With r²SCAN+D4, we obtain for 3C-SiC (F-43m) a highest phonon at Γ with LO-TO splitting of 986 cm⁻¹ and a LO phonon at Γ of 986 cm⁻¹. In experiments on it, the zone-centre LO phonon is 971 cm⁻¹ (3C, single crystal, 298 K, Raman).

Calculations on Bi4Si3O12 (I-43d) with optB88-vdW yield a volume of 14.6 Å³/atom. As measured, Bi4Si3O12 (I-43d) has a volume of 14.28 Å³/atom (diffraction).

With r²SCAN+rVV10, Reuss's bound at 300 K, we obtain for gamma-copper(I) iodide a bulk modulus of 45 GPa. As measured, it has a bulk modulus of 35.5 GPa.

Calculations on SmBiW2O9 (Pnma) with r²SCAN+D4 yield an energy of formation of -2.54 eV/atom.